Computed values

1. ordered ferroelectric Hf0.5Zr0.5O2, Co diffusing interstitially, neutral charge state, unpaired electrons: 1: RPA+ on HSE06's orbitals (remark: this method missed its lab check) migration barrier along [1 0 0] 1.58 eV
2. SiSe2 (space group P21/c): r2SCAN+rVV10 average volume per atom 27.1 Å³ per atom [expt.: SiSe2 (Ibam): volume 28.28 Å³/atom (diffraction)]
3. CaSe2O5 (space group Pbca), Cl on O's site, site 8c at 0.1 0.52 0.18: r2SCAN with HSE06 band edges number of unpaired electrons (q = +1) 0.00, number of unpaired electrons (q = 0) 1, number of unpaired electrons (q = -1) 0.00
4. Na2Te2O5 (space group C2/c), Co on Te's site, site 8f at 0.06 0.5 0.18: r2SCAN with HSE06 band edges (+/0) charge transition level above the VBM 0.54 eV, donor ionization energy (+/0) 3.55 eV, acceptor ionization energy (0/-) 1.23 eV, (0/-) charge transition level below the CBM 2.86 eV, (-/2-) charge transition level above the VBM 2.70 eV, (-/2-) charge transition level below the CBM 1.39 eV
5. Zn3Se2S (space group Cc), Cr on Zn's site, site 4a at 0.02 0.42 0.01: r2SCAN with HSE06 band edges zero-phonon line energy E_ZPL for capture of an electron by the defect with charge +1 1.76 eV, relaxation energy for electron capture in charge state +1 0.31 eV, average phonon energy ⟨ħω⟩ for electron trapping at a defect of charge +1 28 meV, Huang–Rhys factor (lower bound) for electron capture in the +1 charge state 11.3, classical energy barrier to non-radiative electron capture by the defect in charge state +1 1.68 eV, emission peak energy for radiative electron capture in charge state +1 1.45 eV
6. ordered GeSe0.5S0.5 (space group P21/m), neutral V_Se defect, μ_Se at the Se-rich limit: r2SCAN+rVV10 unrelaxed formation energy E_f 2.82 eV, change in total magnetic moment 0.0 μB
7. CuB2S4O16 (space group P-1): r²SCAN distance between the nearest sulfur and oxygen atoms 1.41 Å, distance between the nearest boron and oxygen atoms 1.46 Å, distance between the nearest copper and oxygen atoms 1.93 Å
8. Ti4NiPd intermetallic (space group P4/mmm), (101) surface plane, top layer 2 Ti, then NiPd: r²SCAN outward displacement of the outermost Ti atoms relative to the slab centre -0.14 Å